Calculated properties

| formula | symmetry | functional | result | expt. |
|---|---|---|---|---|
| layered perovskite Nd₂Ti₂O₇ | - | RPBE | volume 13.2 Å^3/atom | volume = 12.25 Å³/atom (diffraction) |
| LaRu4Sb12 | Im-3 | r²SCAN+rVV10 | heat of formation -0.42 eV per atom | - |
| Be3Mn4Si3O12S | P-43n | r²SCANh | elastic modulus C33 176 GPa; elastic modulus C44 56.0 GPa; elastic modulus C66 56.0 GPa | - |
| Mn3Sn | P63/mmc | rVV10 | elastic modulus C33 281 GPa; elastic modulus C44 34.9 GPa; elastic modulus C66 78.5 GPa | C33 = 165.3 GPa (hexagonal kagome, antiferromagnetic, single crystal, 300 K, resonant ultrasound spectroscopy), C44 = 52 GPa (hexagonal kagome, antiferromagnetic, single crystal, 300 K, resonant ultrasound spectroscopy), C66 = 50.8 GPa (hexagonal kagome, antiferromagnetic, single crystal, 300 K, resonant ultrasound spectroscopy) |